Computed values

monoclinic sodium nickel oxide / DFT-HSE06 / average volume per atom 9.8 Å³/atom [lab value: volume = 9.98 Å³/atom (diffraction)]
BeCd$_{11}$Mg$_{4}$Te$_{16}$ (space group I$\bar{4}$2m) / HSEsol / average volume per atom 33.0 Å³/atom
CaRh2Ge2 (space group I4/mmm) / DFT (LDA) / average volume per atom 17.1 Å³/atom
MgAgAl (space group Amm2) / DFT-r2SCAN / average volume per atom 18.1 Å³/atom
AlCuTm (space group P$\bar{6}$2m) / DFT-r2SCAN / average volume per atom 18.2 Å³/atom
Ga$_{2}$Co$_{15}$Sm$_{2}$ (space group R$\bar{3}$m) / DFT-r2SCAN / average volume per atom 13.1 Å³/atom
HgNi$_{2}$Lu$_{2}$ (space group Cmmm) / DFT-r2SCAN / average volume per atom 18.7 Å³/atom
cobalt tellurite (space group Pnma) / r2SCAN+U / average volume per atom 12.2 Å³/atom
PbMo$_{2}$O$_{11}$Se$_{2}$ (space group P$\bar{1}$) / DFT-HSE06 / average volume per atom 16.2 Å³/atom [lab value: volume = 14.79 Å³/atom (200 K, diffraction)]
CdCuF$_{4}$ (space group I4/mcm) / r2SCAN+rVV10 / average volume per atom 12.0 Å³/atom [lab value: volume = 12.21 Å³/atom (293 K, diffraction)]
HgLuCsTe$_{3}$ (space group Cmcm) / r2SCAN+rVV10 / average volume per atom 35.8 Å³/atom
InBi$_{3}$O$_{6}$ (space group R$\bar{3}$) / r2SCAN+rVV10 / average volume per atom 16.2 Å³/atom
Tl$_{2}$HgTe (space group R$\bar{3}$m) / r2SCAN+rVV10 / average volume per atom 32.1 Å³/atom
Cu2FeSnSe4 (space group I-42m) / DFT-r2SCAN / average volume per atom 23.0 Å³/atom
Ca$_{2}$Rb$_{2}$O$_{3}$ (space group P2$_{1}$/c) / DFT-HSE06 / average volume per atom 20.8 Å³/atom
Ga$_{16}$Te$_{8}$Se$_{31}$S (space group Cm) / HSEsol / average volume per atom 25.7 Å³/atom
orthorhombic SiAs2 (space group Pbam) / r2SCAN+D4 / average volume per atom 23.4 Å³/atom [lab value: SiAs2 (Pa-3): volume = 18.21 Å³/atom (diffraction)]
In$_{4}$CuSr (space group Cmcm) / DFT-r2SCAN / average volume per atom 24.3 Å³/atom
Hf$_{3}$ScSi$_{4}$ (space group Pm) / DFT-r2SCAN / average volume per atom 17.1 Å³/atom
Cd2CoBr6 (space group P-31m) / r2SCAN+rVV10 / average volume per atom 27.4 Å³/atom
monoclinic Na3HoI6 (space group C2, monoclinic) / r2SCAN+rVV10 / average volume per atom 37.2 Å³/atom
B1 hafnium nitride / revTPSS / average volume per atom 11.6 Å³/atom [lab value: volume = 11.53 Å³/atom (diffraction)]
orthorhombic Dy2SnS5 (space group Pbam, orthorhombic) / DFT-r2SCAN / average volume per atom 20.8 Å³/atom
AlGaInSb$_{3}$ (space group Imm2) / r2SCAN+rVV10 / average volume per atom 30.7 Å³/atom